Simulation summary

We ran r2SCAN on elemental ruthenium ((10-10)-plane biaxial strain: -0.75%) and found that its atomic volume is 13.4 Å3/atom. Experiment gives unstrained Ru (P63/mmc) a volume of 13.57 Å³/atom (diffraction).
We ran PBEsol on Ac2ZnGe (Fm-3m) and found that its atomic volume is 28.2 Å3/atom.
We ran PET-OMat-S (machine-learned potential) on monoclinic N3Nb2V (C2/m) and found that its atomic volume is 10.2 Å3/atom.
We ran LDA on orthorhombic ordered Zr0.5Ti0.5Se2 (Pmmn) (remark: doubtful: it relaxed to a cell whose proportions differ from the given one's by over 8%) and found that its atomic volume is 23.5 Å3/atom. Experimentally, Zr0.5Ti0.5Se2 (P2/m) has a volume of 23.13 Å³/atom (diffraction).
When wurtzite Si0.5Ge0.5 is calculated with SevenNet-0 (machine-learned potential), the atomic volume is 22.1 Å3/atom.
We ran PBE+D3(BJ) on hexagonal MoS4Ta (P-6m2) ((0001)-plane biaxial strain: -2.4%) and found that its atomic volume is 17.3 Å3/atom.
We ran r2SCAN on orthorhombic ordered PbS0.5Te0.5 (Pmm2) ((100)-plane biaxial strain: -1.5%) and found that its atomic volume is 31.3 Å3/atom.
When trigonal ordered GaTe0.25Se0.25S0.5 (P3m1) (+2% uniaxial strain parallel to [1-100]) is calculated with PBE+D3(BJ), the atomic volume is 24.5 Å3/atom.
We ran PET-MAD-S 1.6 (machine-learned potential) on tetragonal lead(II) titanate (P4mm) ((110)-plane biaxial strain: +3%) and found that its atomic volume is 13.7 Å3/atom. In the lab, unstrained PbTiO3 (P4mm) shows a volume of 12.62 Å³/atom (298 K, diffraction).
When trigonal Ge2Si3Sn (P3m1) is calculated with LDA, the atomic volume is 22.3 Å3/atom.
When tetragonal EuO6PbTi2 (P4/mmm) is calculated with MACE-MPA-0 (machine-learned potential), the atomic volume is 12.4 Å3/atom.
We ran MACE-MPA-0 (machine-learned potential) on LiCaSnNbO6 (F-43m) and found that its atomic volume is 13.1 Å3/atom.